| Formula | Space group | System | measured | Method | Remark | Result |
|---|---|---|---|---|---|---|
| Pb2AlBiO6 | I4/m | - | - | MS2 | doubtful: it includes the strain energy of another functional's geometry | formation energy -1.6 eV/atom |
| ScInAl2N4 | Cmmm | at 6 GPa | - | DFT (r2SCAN) | - | volume 10 Å³/atom |
| lithium thioantimonate | I4/mmm | - | - | DFT-PBEsol | - | volume 17 Å³/atom |
| Al5P2As2Sb | R3m | - | - | PET-OMAD-S (machine-learned potential) | - | volume 23 Å³/atom |
| InAu2Sb | P21/m | - | - | DFT (LDA) | - | density of states within about 0.2 eV of the Fermi level 0.445 states/eV per atom |
| Ti2TaIr | Ama2 | - | - | DFT-PBEsol | - | volume 16 Å³/atom |
| HgTcF6 | C2/m | [001]–[010] shear strain: +3.38% | - | DFT (LDA) | doubtful: the average over energy may be far from the value at the Fermi level itself, and can even change the other way | density of states within about 0.2 eV of the Fermi level 1.496 states/eV per atom |
| NbVInC | P-3m1 | - | - | DFT-PBEsol | - | formation energy -0.5 eV/atom |
| W2Pt2AlCu | P21/m | biaxial ε∥ = -3%, (001) plane | - | DFT-PBEsol | - | volume 14 Å³/atom |
| InGa3Al4Sb8 | R3m | - | - | hybrid DFT (HSE06) | - | volume 30 Å³/atom |
| Cu2GaMnSe4 | I-42m | - | - | MACE-MPA-0 (machine-learned potential) | - | formation energy -0.4 eV/atom |
| CaRhH6 | R-3m | - | - | DFT-PBEsol | - | density of states within about 0.2 eV of the Fermi level 0.157 states/eV per atom |
| V2MoTe6 | C2/m | - | - | r2SCAN+D3(BJ) | - | shortest distance from Te to its first shell of neighbours 2.542 Å; longest distance from Te to its first shell of neighbours 2.826 Å |
| Rb2TaBr2I4 | I4/mmm | - | - | WC | doubtful: it includes the strain energy of another functional's geometry | formation energy -1.2 eV/atom |
| SrS3 | P-421m | - | - | DFT-PBEsol | - | bulk modulus 46 GPa |
| B-tantalum pentoxide | - | +2.25% uniaxial deformation along [100] | unstrained Ta2O5 (Amm2): band gap 4.0 eV (powder, diffuse reflectance) | evGW0@r2SCAN | - | theoretical smallest direct gap 4.976 eV |
| SrCaIr3Rh | R-3m | R-3m-type order, 25% pairs of dissimilar atoms | - | DFT-PBEsol | - | formation energy -0.3 eV/atom |
| Co5Pd2 | Immm | spins alternating (110) planes | - | DFT (r2SCAN) | - | net magnetic moment 0.0 μB/atom |
| Ge2BiSc3Te8 | Pm | - | - | DFT (LDA) | doubtful: it includes the strain energy of another functional's geometry | formation energy -0.7 eV/atom |
| ditungsten boride | I4/mcm | - | band gap 0 eV (a metal, no gap) | rev-vdW-DF2 | - | theoretical band gap 0.0 eV |
| K2CaTa2O7 | I4/mmm | - | - | DFT (LDA) | - | volume 14 Å³/atom |
| HgCd5Se3Te3 | Pm | - | - | r2SCAN-L | - | volume 33 Å³/atom |
| MgMn2C | R3m | - | - | RPA@PBEsol | doubtful: it includes the strain energy of another functional's geometry | formation energy 0.0 eV/atom |
| Al2GaSe3 | C2/m | - | - | r2SCAN+D3(BJ) | doubtful | mean electron effective mass 0.33 m_e |